Simulation summary

Crystal & Symmetry & System & Functional & Remark & Result & experiment \\
\hline
Al5P2AsSb2 & R3m, #160 & - & PET-OMAD-S (machine-learned potential) & without LO-TO splitting & maximum zone-center phonon frequency (no LO-TO splitting) 427 cm^-1 & - \\
6H-silicon carbide & - & +2.4% biaxial strain in the (0001) plane & MEAM (force field) & - & V/N 10.8 Å³ per atom & unstrained SiC (6-layer polytype, P63mc): volume 10.36 Å³/atom (diffraction) \\
Pd3NiIr4Si4 & I-42m, #121 & - & PET-OMat-S (machine-learned potential) & without LO-TO splitting & maximum zone-center phonon frequency (no LO-TO splitting) 434 cm^-1 & - \\
ZrNiSi4 & R-3m & - & r²SCAN & - & E_f -0.41 eV atom⁻¹ & - \\
K2TlAsCl6 & R3 & +1.6% biaxial strain in the (11-20) plane, other dimensions held & GGA-PBEsol & without LO-TO splitting & maximum zone-center phonon frequency (no LO-TO splitting) 249 cm^-1 & - \\
CdMgSSe & Pmm2, #25 & -0.8% biaxial strain in the (010) plane & r²SCAN & - & a 4.139 Å; lattice constant b 4.226 Å; c-axis lattice parameter 5.821 Å; mass per unit volume 4.040 g/cm3; mean nearest-neighbor separation 2.505 Å; minimum first-shell distance around Mg 2.453 Å & - \\
Pd6MgSc & P4/mmm, #123 & - & r²SCAN & - & ab-plane electron-phonon resistivity at room temperature 14.79 micro-ohm cm; phonon contribution to the c-axis resistivity at room temperature 16.30 micro-ohm cm; electron-phonon coupling constant λ 0.339; electronic mean free path at room temperature 9.279 nm & - \\
TiRuAl2 & F-43m & - & vdW-DF3-opt1 & - & hole effective mass (harmonic mean over directions) 0.591 m₀ & - \\
AgZn4Y & F-43m, #216 & - & HSE & - & calculated band gap 0.00 eV & - \\
TaCsOBrCl3 & P1, #1 & - & GGA-PBEsol & - & average high-frequency dielectric constant 3.485; n_avg (long-wavelength limit, mean over directions) 1.867 & - \\
CaPd3Ge & P4mm & - & GGA-PBEsol & - & E_f -0.67 eV atom⁻¹ & - \\
Ru3WN4 & P3m1, #156 & - & GGA-PBEsol & - & electron-phonon resistivity at 300 K 37.8 micro-ohm cm & - \\
VAlGaInAs4 & Pm, #6 & +0.8% uniaxial strain along [100] & SevenNet-0 (machine-learned potential) & - & V/N 25.0 Å³ per atom & - \\
ZnNa2SiS2Se2 & Fmm2, #42 & -1.2% biaxial strain in the (010) plane & GGA-PBEsol & - & static relative permittivity 7.5 & - \\
magnesium aluminate (MgAl2O4) & Imma, #74 & - & rigid-ion Morse (force field) & - & V/N 9.1 Å³ per atom & MgAl2O4 (Fd-3m): volume 9.87 Å³/atom (diffraction) \\
KRb2CsH4 & Cmmm, #65 & - & r²SCAN & - & calculated band gap 2.91 eV & - \\
CuMoTi & P4/nmm, #129 & -1.5% biaxial strain in the (100) plane & PET-MAD-S 1.6 (machine-learned potential) & - & V/N 14.3 Å³ per atom & - \\
Ti3Rh2NiGaAl2 & Amm2 & - & HSE & - & E_f -0.86 eV atom⁻¹ & - \\
Al3InP2As2 & Amm2, #38 & +3.6% uniaxial strain along [100], other dimensions held & r²SCAN & - & energy relative to the unstrained structure 12.59 meV per atom; uniaxial stress (tension positive) 4.774 GPa & - \\
In6As5Sb & Pmm2 & - & B3PW91 & doubtful & calculated band gap 0.37 eV & - \\
Al2Mo3V3C4 & P-3m1, #164 & - & PET-OMat-S (machine-learned potential) & - & polycrystalline shear modulus in the Voigt-Reuss-Hill approximation 114.8 GPa; VRH Young's modulus 288.9 GPa; elastic stiffness constant C11 335.4 GPa; elastic stiffness constant C12 102.2 GPa; elastic stiffness constant C13 146.7 GPa; elastic stiffness constant C33 329.4 GPa & - \\
WV4Ti & F-43m, #216 & - & r²SCAN & - & density of states within about 0.2 eV of the Fermi energy 1.602 states/eV per atom; direction-averaged Drude plasma frequency 2.981 eV; direction-averaged resistivity scaling figure of merit (ρ_0λ) 10.49 10⁻¹⁶ Ω m² & - \\
Ga3Ni6NbHf2 & Immm, #71 & - & LDA & doubtful: it includes the strain energy of another functional's geometry & E_f -0.54 eV atom⁻¹ & - \\
InGaS2 & R3m & on the lattice of InGaSe2 & r2SCAN+D3(BJ) & without LO-TO splitting & maximum zone-center phonon frequency (no LO-TO splitting) 309 cm^-1 & - \\